formula, symmetry, theory, result, observed
Nb3Sb2Te5, "I-43m, cubic", HSE06 hybrid DFT, calculated E_gap 1.26 eV, -
Y2N, R-3m, r2SCAN+rVV10, mass density 5.07 g/cm^3; energy relative to competing phases 81 meV/atom; cohesive energy 5.77 eV per atom; electronic density of states at the Fermi level N(EF) 0.34 per eV per atom, -
VO[BO2F(OH)], P-1, r2SCAN+U+rVV10, shear modulus μ 27 GPa; Young modulus 61 GPa, -
Rb2NaGdH6, "Fm-3m, cubic", HSE06 hybrid DFT, calculated E_gap 3.56 eV, -
Sn7Nb4O24, "P2/m, monoclinic", HSE06 hybrid DFT, calculated minimum direct band gap 3.76 eV, -
t-HfO2(101), -, r2SCAN meta-GGA, γ_surf 1.31 J m-2, -
ZnH(OH), Pnma, r2SCAN meta-GGA, bulk modulus B0 29 GPa, -
Mg3Hg2Be5F20, "Fddd, orthorhombic", r2SCAN meta-GGA, cell volume per atom 10.7 Å^3/atom, -
GaAl3N4, "Pm, monoclinic", HSE06 hybrid DFT, cell volume per atom 10.6 Å^3/atom, -
Zr5Ge3(100), "I4/mcm, tetragonal", r2SCAN meta-GGA, E_vac − EF 3.95 eV, -
NiPt2Be3(10-13), "P-3m1, trigonal", r2SCAN meta-GGA, E_vac − EF 5.13 eV, -
Ta6Ir5Pt2Sn4Sb3, "C2, monoclinic", r2SCAN meta-GGA, cell volume per atom 20.8 Å^3/atom, -
Ba4TiTe2O12, "R-3m, rhombohedral", r2SCAN meta-GGA, cell volume per atom 15.9 Å^3/atom, -
Ba2GaNbO6(10-12), "P63/mmc, hexagonal", r2SCAN meta-GGA, γ_surf 1.26 J m-2, -
BaCoGa6(001), "P4/mmm, tetragonal", r2SCAN meta-GGA, E_vac − EF 2.33 eV, -
IrAsSe, P213, r2SCAN meta-GGA, mass density 10.79 g/cm^3; cohesive energy 4.77 eV per atom, "IrAsSe (pyrite type, Pa-3): density = 10.97 g/cm³ (298 K, X-ray density)"
WPd2Ag, "P63/mmc, hexagonal", r2SCAN meta-GGA, mass density 13.39 g/cm^3; energy relative to competing phases 89 meV/atom; cohesive energy 4.74 eV per atom; electronic density of states at the Fermi level N(EF) 0.79 per eV per atom, -
Tl2Te, P63/mmc, HSE06 hybrid DFT, calculated E_gap 0.00 eV, -
LiGaSe2, "Pna21, orthorhombic", HSE06 hybrid DFT, calculated E_gap 3.20 eV, "band gap = 3.66 eV (at 80 K, from the optical absorption edge, on a single crystal)"
Zn8Ta7O24(HCO3), "Pm, monoclinic", r2SCANh, calculated E_gap 4.76 eV, -
K5Na13Ba9O18, "P31m, trigonal", r2SCAN+rVV10, bulk modulus B0 51 GPa, -
LiMgZnInO4, "I-4m2, tetragonal", r2SCAN meta-GGA, calculated E_gap 2.39 eV, -
ReB2-type MnB2, "P63/mmc, hexagonal", r2SCAN meta-GGA, mass density 5.53 g/cm^3; energy relative to competing phases 107 meV/atom; cohesive energy 5.44 eV per atom; electronic density of states at the Fermi level N(EF) 0.23 per eV per atom, "MnB2 (hexagonal, P6/mmm): density = 5.3 g/cm³ (298 K)"
MgIrSn, "F-43m, cubic", "derived from r2SCAN, and from the RPA on the lowest face (on RPBE's orbitals, with r2SCAN's relaxation)", product of shear modulus and interatomic spacing divided by the surface energy in the random phase approximation 8.8, -